First-principles data

With GFN1-xTB (tight binding), we obtain for hexagonal-diamond Ge in P63/mmc (+2.4% biaxial strain in the (0001) plane) (remark: without LO-TO splitting) a top zone-centre optical mode of 217 1/cm. In the lab, unstrained Ge (4-layer polytype, P63/mmc) shows a highest zone-centre phonon of 299 cm⁻¹ (powder, Raman).
Calculations on WZ InP (at 1 GPa) with GGA-PBEsol (remark: without LO-TO splitting) yield a top zone-centre optical mode of 335 1/cm. Measurements on InP (zinc blende, F-43m) at ambient pressure find a highest zone-centre phonon of 302 cm⁻¹ (confocal micro-Raman).
With LDA, we obtain for ordered InSe0.5S0.5 in R3m, no. 160 (+0.75% uniaxial strain along [0001]) (remark: without LO-TO splitting) a top zone-centre optical mode of 272 1/cm.
Calculations on K6AuCuO2 in P-6m2 with MACE-MPA-0 (machine-learned potential) (remark: without LO-TO splitting) yield a top zone-centre optical mode of 359 1/cm.
Calculations on PdPt3Ge4 in Pm with PET-OMat-S (machine-learned potential) (remark: without LO-TO splitting) yield a top zone-centre optical mode of 237 1/cm.
Calculations on 1T-SnS2 (-1% biaxial strain in the (0001) plane) with PBE+D3(BJ) (remark: without LO-TO splitting) yield a top zone-centre optical mode of 339 1/cm. As measured, unstrained SnS2 (P-3m1) has a highest zone-centre phonon of 339 cm⁻¹ (single crystal, room-temperature far-infrared reflectivity).
With PET-OMat-S (machine-learned potential), we obtain for TaIr3 in Pm-3m, no. 221 (on the lattice of HfIr3) (remark: without LO-TO splitting) a top zone-centre optical mode of 156 1/cm.
With GGA-PBE, we obtain for KNbH3 in Pm-3m, no. 221 (+2% biaxial strain in the (111) plane, other dimensions held) (remark: without LO-TO splitting) a top zone-centre optical mode of 1196 1/cm.
With MACE-MPA-0 (machine-learned potential), we obtain for In2SbAs in P-4m2 (remark: without LO-TO splitting) a top zone-centre optical mode of 200 1/cm.
Calculations on ScGaBN3 in Cm with MACE-MPA-0 (machine-learned potential) (remark: without LO-TO splitting) yield a top zone-centre optical mode of 797 1/cm.
With PBE+U, we obtain for CdBeF4 in Cmmm, no. 65 (remark: without LO-TO splitting) a top zone-centre optical mode of 794 1/cm.
Calculations on HfO2 in P4_2/nmc, no. 137 (-3% biaxial strain in the (001) plane) with PET-OMAD-S (machine-learned potential) (remark: without LO-TO splitting) yield a top zone-centre optical mode of 720 1/cm. As measured, unstrained HfO2 (monoclinic, P21/c) has a highest zone-centre phonon of 774 cm⁻¹ (highest Raman-active mode, Raman spectroscopy).
Calculations on CaHfCo5Ni5 in Cmm2, no. 35 with PET-OMat-S (machine-learned potential) (remark: without LO-TO splitting) yield a top zone-centre optical mode of 351 1/cm.
Calculations on ordered Y3In0.5Al0.5N4 in C2/m, no. 12 with PET-OMAD-S (machine-learned potential) (remark: without LO-TO splitting) yield a top zone-centre optical mode of 603 1/cm.
Calculations on Ni3S2 in R32 (+3% biaxial strain in the (0001) plane) with MACE-MPA-0 (machine-learned potential) (remark: without LO-TO splitting) yield a top zone-centre optical mode of 262 1/cm. As measured, unstrained Ni3S2 (R32) has a highest zone-centre phonon of 351 cm⁻¹ (Raman).
With CHGNet 0.3.0 (machine-learned potential), we obtain for Bi2FeAlO6 in P4/mmm (remark: without LO-TO splitting) a top zone-centre optical mode of 637 1/cm.
With r²SCAN, we obtain for a sheet of GaSe (+1% biaxial strain in its plane) (remark: without LO-TO splitting) a top zone-centre optical mode of 304 1/cm.
With Stillinger-Weber (force field), we obtain for ordered Cd0.5Hg0.5S0.5Te0.5 in P3m1, no. 156 (-1% biaxial strain in the (0001) plane) (remark: without LO-TO splitting) a top zone-centre optical mode of 333 1/cm.
Calculations on Ca3Hg2 in P4/mbm with AM05 (remark: without LO-TO splitting) yield a top zone-centre optical mode of 191 1/cm.
With LDA, we obtain for ordered Al0.5Ga0.5 in P4/mmm, no. 123 (at 2 GPa) (remark: without LO-TO splitting) a top zone-centre optical mode of 249 1/cm.
Calculations on LaYAl2O6 in Imm2, no. 44 with MACE-MPA-0+D3(BJ) (machine-learned potential) (remark: without LO-TO splitting) yield a top zone-centre optical mode of 750 1/cm.
With PET-MAD-S 1.6 (machine-learned potential), we obtain for Zr2CN in P4/mmm (+2.25% uniaxial strain along [100]) (remark: without LO-TO splitting) a top zone-centre optical mode of 486 1/cm.
Calculations on ordered Mg0.5Zn0.5Se in R-3m, no. 166 (at 1.5 GPa) with PET-MAD-S 1.6 (machine-learned potential) (remark: without LO-TO splitting) yield a top zone-centre optical mode of 283 1/cm.
Calculations on tetragonal GeO2 (+2% uniaxial strain along [001]) with GGA-PBE (remark: without LO-TO splitting) yield a top zone-centre optical mode of 778 1/cm. Experimentally, unstrained GeO2 (rutile-type, P42/mnm) has a highest zone-centre phonon of 873 cm⁻¹ (300 K, micro-Raman spectroscopy).
With GGA-PBEsol, we obtain for ordered AlAs0.5Sb0.5 in R3m, no. 160 (+0.8% biaxial strain in the (10-10) plane) (remark: without LO-TO splitting) a top zone-centre optical mode of 350 1/cm.
With r²SCAN, we obtain for 2H-CuAlO2 in P63/mmc (+2.4% biaxial strain in the (0001) plane, other dimensions held) (remark: without LO-TO splitting) a top zone-centre optical mode of 826 1/cm. In experiments on unstrained CuAlO2 (rhombohedral delafossite, R-3m), the highest zone-centre phonon is 767.2 cm⁻¹ (Raman spectroscopy).
With CHGNet 0.3.0 (machine-learned potential), we obtain for Cs2PtAuF6 in Fm-3m, no. 225 (remark: without LO-TO splitting) a top zone-centre optical mode of 531 1/cm.
Calculations on AgCu2In in F-43m with PET-OMat-S (machine-learned potential) (remark: without LO-TO splitting) yield a top zone-centre optical mode of 164 1/cm.
Calculations on InBeN in Cmce with GGA-PBEsol (remark: without LO-TO splitting) yield a top zone-centre optical mode of 1038 1/cm.
Calculations on Pt3Cu in Pmmm (at 2.5 GPa) with MEAM (force field) (remark: without LO-TO splitting) yield a top zone-centre optical mode of 192 1/cm.
Calculations on InGaAs2 in P3m1 (-0.75% biaxial strain in the (11-20) plane) with PET-MAD-S 1.6 (machine-learned potential) (remark: without LO-TO splitting) yield a top zone-centre optical mode of 247 1/cm.
With GGA-PBEsol, we obtain for PtZn in P6_3/mmc, no. 194 (remark: without LO-TO splitting) a top zone-centre optical mode of 191 1/cm.